Heusler TiAlRu2 in Fm-3m; r²SCAN; bulk modulus B 227 GPa
24R-SiC, shear strain of +3.6% between the [0001] and [1$\bar{1}$00] directions; PBE+D3(BJ); effective mass of electrons 0.46 m0; vs lab value: unstrained SiC (phase not stated): electron mass = 0.6 m_e
rhombohedral ordered GaAs$_{0.5}$Sb$_{0.5}$ in R3m, with the lattice vectors of Al$_{2}$AsSb; PBEsol; avg. NN distance r$_{NN}$ 2.525 angstrom; mean distance d$_{avg}$ of the 4 nearest atoms from the Ga site 2.565 angstrom
orthorhombic Sn$_{2}$ZrSiO$_{6}$ in Amm2, with the lattice vectors of Ge$_{2}$ZrSiO$_{6}$; PBE; effective mass of electrons 0.38 m0
cubic perovskite BaTiO$_{3}$; B3LYP; calculated energy band gap 3.32 eV; vs lab value: band gap = 3.41 eV (thermal gap from high-temperature equilibrium conductivity (above 600 C), conductivity minimum vs PO2)
monoclinic Cr$_{3}$MnTe$_{4}$ in P2/m; LDA; DOS within ~0.2 eV of E$_{F}$ 0.740 states/eV per atom; spin polarization near E$_{F}$ 13.35 %; max. atomic spin moment m$_{s}$ 3.418 Bohr magnetons
trigonal Ti$_{3}$Ta$_{5}$C$_{4}$ in P3m1; PET-MAD-S 1.6 (machine-learned potential); average volume per atom 13.4 Å3/atom
tetragonal TaCuAl$_{2}$ in I4/mmm, shear strain of +3.38% between the [100] and [001] directions; TPSS; calculated energy band gap 0.00 eV
orthorhombic NbMo$_{3}$ in Cmmm, ε_[010] = -2%, uniaxial; SCAN; calculated energy band gap 0.00 eV
tetragonal Mn$_{6}$AuInC$_{2}$ in P4/mmm; MACE-MPA-0 (machine-learned potential); lowest q = 0 optical phonon frequency ν$_{opt}$ (minus sign if imaginary) 87.59 cm-1
MgCuAl4O8 in F-43m, -1% uniaxial strain along [001]; PBEsol (remark: doubtful); DOS within ~0.4 eV of E$_{F}$ 0.238 states/eV per atom; spin polarization near E$_{F}$ -76.95 %
sinoite (Si$_{2}$N$_{2}$O), ε_[001] = +1%, uniaxial; PBE; lattice constant a 8.953 angstrom; cell parameter along the b axis 5.543 angstrom; c lattice constant 4.945 angstrom; D$_{calc}$ 2.712 g/cm^3; avg. NN distance r$_{NN}$ 1.679 angstrom; distance from oxygen to the closest atom in its first coordination shell 1.639 angstrom; vs lab value: Si2N2O (Cmc21): a = 8.871, b = 5.491, c = 4.85 Å (diffraction, on the paper's own axes); unstrained Si2N2O (sinoite, Cmc21): density = 2.84 g/cm³ (calculated density)
fluoroperovskite CsCaF$_{3}$, ε$_{biax}$ = -2% in the (001) plane; PBEsol; D$_{calc}$ 4.357 g/cm^3; avg. NN distance r$_{NN}$ 2.394 angstrom; distance from calcium to the closest atom in its first coordination shell 2.198 angstrom; first-shell Ca bond distance (max.) 2.267 angstrom; lattice strain Δd/d$_{0}$ of the (001) planes 1.063 %
Ge3N4 in P31c; PBE+D3 (remark: doubtful: it includes the strain energy of another functional's geometry); ΔH$_{f}$ 0.01 eV per atom; vs lab value: Ge3N4 (phase not stated): formation enthalpy = -15.7 kcal/mol (298 K)
GeSi7C8 in P3m1; RPBE (remark: doubtful: it includes the strain energy of another functional's geometry); ΔH$_{f}$ -0.17 eV per atom
monoclinic Y$_{2}$GeHfO$_{7}$ in Cm; PBE; bulk modulus B 113 GPa
InGaAs2 in P3m1, on the lattice of InGaSb2; PET-OMat-S (machine-learned potential); C44 20.00 GPa; ν$_{VRH}$ -0.002; aggregate compressional wave velocity V$_{P}$ 3.219 km/s; isotropic aggregate V$_{S}$ 2.278 km/s; θ$_{D}$ from elastic constants 228.4 K
orthorhombic AgCuAu$_{2}$Sn$_{2}$ in Immm, ε$_{biax}$ = +2% in the (010) plane; vdW-DF-cx (remark: doubtful: it relaxed to a cell whose proportions differ from the given one's by over 8%); average volume per atom 19.4 Å3/atom
Hf3CN2 in P-3m1; LDA; DOS within ~0.2 eV of E$_{F}$ 0.264 states/eV per atom
orthorhombic HfTaSiGe in Pmn2$_{1}$; PBE; average volume per atom 17.4 Å3/atom
K2LuAgI6 in Fm-3m; PBEsol; D$_{calc}$ 4.631 g/cm^3; avg. NN distance r$_{NN}$ 3.169 angstrom; lattice constant a 11.72 angstrom; mean distance d$_{avg}$ of the 6 nearest atoms from the Ag site 2.936 angstrom
K2Na2H4SeS3 in Cm, +4.5% shear strain between [100] and [010]; LAK; calculated energy band gap 3.60 eV
hexagonal MoSeTe in P$\bar{6}$m2, P$\bar{6}$m2 ordering, 0% unlike pairs; PBE0@PBE; calculated energy band gap 1.79 eV
TiAl2 in Fm-3m, on the lattice of PtAl2; LDA; DOS within ~0.2 eV of E$_{F}$ 0.560 states/eV per atom; average v$_{F}$ 4.653 10⁵ m/s
Ti3MoN2 in C2; r²SCAN; DOS within ~0.4 eV of E$_{F}$ 0.641 states/eV per atom
rhombohedral Hf$_{3}$Nb$_{2}$N$_{5}$ in R$\bar{3}$m, ε_[1$\bar{1}$00] = -0.5%, uniaxial; PBEsol; DOS within ~0.2 eV of E$_{F}$ 0.345 states/eV per atom; strain energy 0.326 meV per atom; longitudinal stress in uniaxial tension (+) or compression (−) -1.882 GPa
rhombohedral Sb in R-3m, -1% biaxial strain in the (0001) plane; PBE; average volume per atom 31.6 Å3/atom; vs lab value: unstrained Sb (R-3m): volume = 29.99 Å³/atom (78 K, diffraction)
ScInN2 in Pmn21; PBEsol; static relative permittivity 12.4
orthorhombic ordered Sn$_{0.5}$Si$_{0.5}$O$_{2}$ in Cmmm, ε$_{biax}$ = +1.5% in the (010) plane; PBEsol; effective mass of electrons 0.24 m0
HfZrO4 in P-4m2, +1% uniaxial strain along [001]; PBEsol; effective mass of electrons 0.85 m0
trigonal GaAl$_{2}$P$_{3}$ in P3m1; LDA; calculated energy band gap 1.38 eV
orthorhombic FeCoSeTe in Pmm2, ε$_{biax}$ = -2.25% in the (001) plane; RPBE; DOS within ~0.2 eV of E$_{F}$ 0.641 states/eV per atom; average v$_{F}$ 2.896 10⁵ m/s